How well do first-principles methods describe BaSeO4 (Pnma)?

Volume. In the lab it is 15.65 Å³/atom (diffraction) and 15.63 Å³/atom (293 K, diffraction). Calculations give 15.43 Å³/atom with HSE06+D3, 15.84 Å³/atom with r²SCAN, 16.68 Å³/atom with MACE-MPA-0 (machine-learned potential), 15.76 Å³/atom with r²SCANh, 16.11 Å³/atom with HSE06, 15.47 Å³/atom with r²SCAN+rVV10 and 16.64 Å³/atom with PBE.

Formation energy. Measurements give -280 kcal/mol, or -2.024 eV/atom (formation enthalpy, 298 K). Calculations give -1.875 eV/atom with r²SCAN, -1.933 eV/atom with r²SCAN+rVV10, -1.95 eV/atom with the RPA on formation and cohesion (on r²SCAN's orbitals), -1.76 eV/atom with HSE06, -1.853 eV/atom with HSE06+D3 and -1.879 eV/atom with r²SCANh.